Calculated properties

LiGdMgSiO4F2 [I4_1/acd] | HSE06 | volume: 11.2 Å³/atom
Cr2Al3SiC [Fd-3m] | PBEsol | ΔHf: 0.26 eV per atom
(111) ordered Hf0.5Ti0.5O2 surface [P2/c] | r²SCAN | γ_surf: 1.26 J/m^2
La2LuAlSi2O10 [P-1] | a calculation of Ce³⁺'s light (r2SCAN+U ΔSCF and a learned potential's force constants) (remark: in a strongly distorted host) | width of each of the two Ce³⁺ emission bands at room temperature: 203 meV
Na5AuO3 [Ibam] | r²SCAN | magnetic moment: 0.00 μ_B/atom
In2Al2SbAs3 [C2] | r2SCAN+rVV10 | bulk modulus K: 64 GPa
HfTe3 [P2_1/m], scheme: MBD-FI, parts: layers | HSE06+MBD-FI (on r2SCAN+D4's structures) | exfoliation energy at the HSE06+MBD-FI level: 23.7 meV/Å²
(101) Y2Ru2Sn surface [Immm] | r²SCAN | work function φ: 3.50 eV
Sr2LaV2O7 [Cmcm] | r²SCAN | magnetic moment: 0.00 μ_B/atom
BiGe16Te15 [R-3m] | r2SCAN+rVV10 | volume: 28.8 Å³/atom
Cu15RhB16S32 [P-4] | r2SCANh | computed band gap with SOC: 1.38 eV | mass per unit volume: 4.16 g/cm³ | E_compound − E_competing phases: 28 meV atom⁻¹
CoNi2Si3 [Cmmm], (110) surface | r²SCAN | γ_surf: 1.87 J/m^2
Na3In2P3 [Cmc2_1] | HSE06 | computed band gap Eg: 1.39 eV; vs expt.: band gap = 1.27 eV (powder, UV-Vis reflectance)
ilmenite NaSbO3, interstitial H atom | the study of a defect (r2SCAN, against HSE06's band edges, with one trapped carrier's self-interaction removed) | E_form (mid-gap Fermi level, growth conditions favoring the defect): -0.02 eV
Mg34PbB70 [P6/m] | a learned potential, on a structure that the potential relaxed and DFT didn't | MLIP-relaxed volume (no DFT relaxation): 9.57 Å³/atom | MLFF formation energy E_form of the MLFF-optimised structure without DFT re-optimisation: -0.131 eV per atom | ΔE_MLIP vs. competing phases (MLIP-relaxed, not DFT-relaxed): 34 meV atom⁻¹
Cu2S [P6_3/mmc] | HSE06+D3 | magnetic moment: 0.00 μ_B/atom
(100) KBiO3 surface [Pn-3] | r²SCAN | γ_surf: 0.85 J/m^2
Ac4Be3O9 [R32] | HSE06 | computed direct band gap: 5.57 eV | computed band gap with SOC: 5.48 eV
MgMoS4 [C2/m] | HSE06 | computed direct band gap: 1.83 eV
(0001) CsThAu2Sb2 surface [P6_3/mmc], alt. termination | r²SCAN | γ_surf: 0.52 J/m^2
Ca10(O2)(PO4)6 [P-6], no spin | r²SCAN | mass per unit volume: 3.13 g/cm³ | cohesive energy: 5.81 eV per atom
MgFe2O3 [P-1], neutral Fe vacancy | r2SCAN+U | M_tot(with vacancy) − M_tot(pristine): 2 Bohr magnetons
Zn30OTe24S5 [P1] | HSEsol | computed band gap Eg: 1.46 eV
RbSbF6 [R-3] | r²SCAN | bulk modulus K: 18 GPa